TaIrSi2 (space group Pmc21)
functional: DFT (PBEsol)
E_form: -0.3 eV/atom

In3AlSb2Te6 (space group No. 12)
functional: SevenNet-0 (machine-learned potential)
mean atomic volume: 32 Å³ per atom

LaMnGa (space group No. 129)
functional: DFT (PBEsol)
remark: not the ground state
E_form: -0.2 eV/atom

nickel monosilicide (space group No. 59)
functional: r2SCAN+SOC
mean atomic volume: 11 Å³ per atom
measured: NiSi (Pnma): volume 12.09 Å³/atom (diffraction)

copper aluminum selenide (space group No. 160)
functional: r2SCAN+D3(BJ)
remark: doubtful
lattice thermal conductivity κ_⊥ (normal to c) at 300 K: 5.000 W/(m·K)
c-axis κ_lat at 300 K: 2.505 W/(m·K)

MnZnSn (space group No. 129), on the lattice of MnZnGe
functional: optB88-vdW
average DOS within approximately ±0.2 eV of the Fermi level: 0.587 states/eV per atom
spin polarisation near the Fermi level: -39.08 %
largest on-site spin moment: 2.190 μ_B

Ba2TlSbO6 (space group No. 87), at 12 GPa
functional: hybrid DFT (HSE06)
theoretical band gap E_g: 2.2 eV

EuMg6In2 (space group P4/mmm)
functional: DFT (PBEsol)
remark: doubtful
average DOS within approximately ±0.2 eV of the Fermi level: 0.637 states/eV per atom
spin polarisation near the Fermi level: 36.75 %

FeBe3 (space group P4/mmm), +1.6% uniaxial strain along [110]
functional: rev-vdW-DF2
remark: not the ground state
net magnetization: 0.0 μB per atom

ZrIrCoAl (space group No. 216), +1.2% biaxial strain in the (001) plane
functional: vdW-DF-cx
mean atomic volume: 15 Å³ per atom

AuCu6Ge (space group No. 187)
functional: MACE-MPA-0 (machine-learned potential)
E_form: 0.0 eV/atom

BaSrBiI (space group R3m)
functional: optB88-vdW
remark: without LO-TO splitting
highest optical phonon frequency at Γ: 121 cm-1

Rb2CdF2Cl2 (space group No. 139), at 1.5 GPa
functional: AM05
mean atomic volume: 23 Å³ per atom

Cu2SiTe3 (space group Cmc21)
functional: DFT (PBEsol)
remark: doubtful
average ε_∞: 15.30
average lattice thermal conductivity at 300 K: 7.697 W/(m·K)
average κ_L at 300 K (isotopically pure): 7.892 W/(m·K)
directionally averaged long-wavelength refractive index: 3.911

VH4O2Br2 (space group No. 12)
functional: DFT (PBEsol)
remark: not the ground state
ρ_calc: 3.021 g/cm3
average nearest-neighbour interatomic distance: 1.399 Å
cell parameter a: 8.823 Å
lattice constant b: 8.706 Å
lattice constant c: 3.792 Å
lattice parameter β (conventional cell): 111.3 degrees

orthorhombic caesium lead bromide
functional: PET-MAD-S 1.6 (machine-learned potential)
mean atomic volume: 38 Å³ per atom
measured: volume 39.66 Å³/atom (293 K, diffraction)

NbTa2C2 (space group No. 166)
functional: DFT (r2SCAN)
E_form: -0.7 eV/atom

IrCoCuAl3 (space group No. 99)
functional: DFT (LDA)
net magnetization: 0.0 μB per atom

body-centered cubic selenium(VI) fluoride
functional: PET-MAD-S 1.6+D3(BJ) (machine-learned potential)
mean atomic volume: 15 Å³ per atom

zinc silicon nitride (space group No. 122), +1% biaxial strain in the (110) plane
functional: PET-MAD-S 1.6 (machine-learned potential)
remark: without LO-TO splitting
highest optical phonon frequency at Γ: 864 cm-1

RbCdSb (space group P63/mmc), on the lattice of CsCdSb
functional: LC-ωPBE
theoretical minimum direct energy gap: 4.694 eV

loellingite iron diarsenide, at 2 GPa
functional: DFT (PBEsol)
theoretical minimum direct energy gap: 0.471 eV

KTlH2Br4 (space group No. 97)
functional: hybrid DFT (HSE06)
remark: doubtful
effective mass of electrons: 0.46 m₀

Ti2ZrVGe2 (space group No. 115), -1% biaxial strain in the (001) plane
functional: hybrid DFT (HSE06)
remark: without LO-TO splitting
highest optical phonon frequency at Γ: 354 cm-1

RbNa2SbO4 (space group No. 121)
functional: r2SCAN+D3(BJ)
theoretical band gap E_g: 3.4 eV

Ta2NbV3C3 (space group No. 156)
functional: DFT (LDA)
remark: doubtful: the average over energy may be far from the value at the Fermi level itself, and can even change the other way
average DOS within approximately ±0.2 eV of the Fermi level: 0.467 states/eV per atom

Ta2V3Mn (space group No. 166)
functional: DFT (PBEsol)
E_form: -0.2 eV/atom

TiRhIrIn (space group No. 216)
functional: DFT (PBEsol)
E_form: -0.6 eV/atom

ordered Si0.5Ge0.125Sn0.375 (space group No. 35)
functional: r2SCAN+SOC
average DOS within approximately ±0.2 eV of the Fermi level: 0.016 states/eV per atom

zirconium(IV) molybdate (space group No. 31), +2% uniaxial strain along [010], other dimensions held
functional: DFT (r2SCAN)
lowest optical phonon frequency at Γ (imaginary shown as negative): 37.41 cm-1
average ε_∞: 3.404
directionally averaged long-wavelength refractive index: 1.845

Rb2TlI3 (space group No. 71), +0.75% biaxial strain in the (001) plane
functional: hybrid DFT (HSE06)
theoretical minimum direct energy gap: 4.218 eV
ΔE vs. the undeformed cell: 0.327 meV/atom
⟨σ_∥⟩ (tension positive): 0.139 GPa

BeZnCd4S6 (space group No. 8)
functional: SG4
directional harmonic mean hole mass ⟨1/m_h*⟩⁻¹: 0.414 m₀